Task: estimate the DFT-PBEsol result for InSbS4 in No. 82.
Answer: effective mass of electrons 0.31 m_0

Q: What does SevenNet-l3i5 (machine-learned potential) give for MgTi2Ir3 in No. 123?
A: The formation energy from the elements is -0.85 eV per atom.

Task: estimate the DFT-r2SCAN result for B-V2O5 in No. 15 ([001], [010] shear strain component = +3%) (remark: without LO-TO splitting).
Answer: maximum zone-center phonon frequency (no LO-TO splitting) 971 cm⁻¹
In the lab, unstrained V2O5 (Pmmn) shows a highest zone-centre phonon of 992 cm⁻¹ (Raman spectroscopy).

Task: estimate the MACE-MPA-0 (machine-learned potential) result for chalcopyrite AgInTe2.
Answer: atomic volume 35.1 Å3/atom
As measured, AgInTe2 (I-42d) has a volume of 33.02 Å³/atom (diffraction).

Task: estimate the DFT-r2SCAN result for HfNb2Mo3 in No. 65 (cell parameters taken from TiNb2Mo3).
Answer: lowest zone-center optical phonon frequency (negative if imaginary) 118.4 cm⁻¹

Task: estimate the DFT (LDA) result for Pd5In in No. 155.
Answer: mean density of states in a window of roughly ±0.2 eV centred on EF 0.910 states/eV per atom

Q: What does DFT-r2SCAN give for AgAu2TeSe3I in Cm?
A: The theoretical density is 7.047 g/cm^3, the average nearest-neighbour interatomic distance is 2.555 angstrom, the unit cell dimension a is 9.935 angstrom, the lattice constant b is 8.450 angstrom, the unit cell dimension c is 5.637 angstrom and the conventional unit-cell parameter β is 98.48 °.

Task: estimate the PET-MAD-S 1.6 (machine-learned potential) result for Zr2Ag3 in No. 129 ((100) plane strained biaxially by -1%).
Answer: lowest zone-center optical phonon frequency (negative if imaginary) 50.33 cm⁻¹

Q: What does PET-OMat-S (machine-learned potential) give for Sr2ZnSbBi in No. 36?
A: The bulk modulus K is 30 GPa.

Task: estimate the TPSS result for CuSiAsTe in No. 160.
Answer: mean density of states in a window of roughly ±0.2 eV centred on EF 0.277 states/eV per atom and mean Fermi velocity ⟨vF⟩ 4.054 10⁵ m/s

Q: What does GFN1-xTB (tight binding) give for Bi3AlTe6 in No. 160 (remark: without LO-TO splitting)?
A: The maximum zone-center phonon frequency (no LO-TO splitting) is 286 cm⁻¹.

Task: estimate the PET-MAD-S 1.6 (machine-learned potential) result for half-Heusler ZrCoBi (+1% [110] uniaxial strain).
Answer: average κL at 300 K 14.91 W/(m K) and average κL at 300 K (isotopically pure) 15.16 W/(m K)
Measurements on unstrained ZrCoBi (F-43m) find a thermal conductivity of 9 W/(m K) (polycrystal, 295 K, less the electrons' part).

Q: What does OFR2 give for Sr2Al3Ge in R-3m (on the lattice of Sr2Al3Sn)?
A: The mean density of states in a window of roughly ±0.2 eV centred on EF is 0.446 states/eV per atom.

Q: What does WC give for Sr2AgHg in Amm2?
A: The mean density of states in a window of roughly ±0.2 eV centred on EF is 0.677 states/eV per atom and the mean Fermi velocity ⟨vF⟩ is 4.232 10⁵ m/s.

Task: estimate the DFT-r2SCAN result for SrTa2S6 in No. 162.
Answer: calculated energy gap 1.60 eV

Q: What does DFT-HSE06 give for BaPbSe3 in No. 12?
A: The formation energy from the elements is -1.00 eV per atom.

Q: What does PBEsol+D3(BJ) give for Sr2Sn2AsP in No. 6 (remark: doubtful: it includes the strain energy of another functional's geometry)?
A: The mixing energy relative to SrSnAs and SrSnP in the Cmcm structure is 8.206 meV per atom.

Q: What does DFT (LDA) give for MgCd3ZnTe5 in No. 160?
A: The hole effective mass mh* harmonically averaged over directions is 0.165 m_0.

Q: What does DFT-PBEsol give for TiFe2Pb in No. 225?
A: The formation energy from the elements is 0.04 eV per atom.

Task: estimate the PET-MAD-S 1.6 (machine-learned potential) result for Cd2Si2AsP3 in C2.
Answer: atomic volume 21.9 Å3/atom

Q: What does DFT-PBEsol give for ScSbO4 in No. 65?
A: The atomic volume is 11.9 Å3/atom.

Task: estimate the vdW-DF result for La3Y3Zn3AlGa2 in No. 44.
Answer: formation energy from the elements -0.45 eV per atom

Q: What does DFT-PBEsol give for Mg2STe in No. 160 ([1-100], [0001] shear strain component = +3%)?
A: The E(ε) − E(0) is 0.819 meV per atom and the shear stress is 0.320 GPa.

Q: What does DFT-HSE06 give for Fe4Al3 in No. 139?
A: The mean density of states in a window of roughly ±0.2 eV centred on EF is 0.263 states/eV per atom, the spin polarisation in the vicinity of the Fermi level is -18.72 % and the maximum spin magnetic moment on a single atom is 3.004 Bohr magnetons.

Q: What does DFT-r2SCAN give for MnPtF6 in R-3?
A: The atomic volume is 13.3 Å3/atom.
Experimentally, it has a volume of 13.30 Å³/atom (diffraction).

Task: estimate the DFT-r2SCAN result for MgPt5 in No. 65 (uniaxial [100] strain of +1.5%, laterally clamped).
Answer: mean density of states in a window of roughly ±0.2 eV centred on EF 0.749 states/eV per atom

Q: What does DFT (LDA) give for SrMn2Sb2 in No. 164 (remark: not the ground state)?
A: The calculated energy gap is 0.00 eV.

Task: estimate the GAM result for ZrGeO4 in No. 65 (remark: without LO-TO splitting).
Answer: maximum zone-center phonon frequency (no LO-TO splitting) 740 cm⁻¹
Measurements on ZrGeO4 (I41/a) find a highest zone-centre phonon of 802 cm⁻¹ (powder, Raman spectroscopy).

Q: What does MACE-MPA-0 (machine-learned potential) give for Sn9Si in No. 82?
A: The Debye temperature ΘD from the average sound velocity is 153.6 K.

Task: estimate the PET-MAD-S 1.6 (machine-learned potential) result for Ti7In in No. 225.
Answer: longitudinal acoustic velocity (polycrystalline average) 5.640 km/s, transverse elastic wave velocity in the polycrystal 3.085 km/s and Debye temperature ΘD from the average sound velocity 393.6 K

Q: What does HSE06+BSE give for Y2SiMoO8 in No. 82?
A: The lowest direct exciton binding energy is 0.999 eV, the lowest bright exciton energy is 2.988 eV and the 589 nm refractive index with excitonic contributions included is 2.114.

Q: What does DFT-PBEsol give for Sr2ZrAlO6 in No. 225 (remark: without LO-TO splitting)?
A: The maximum zone-center phonon frequency (no LO-TO splitting) is 789 cm⁻¹.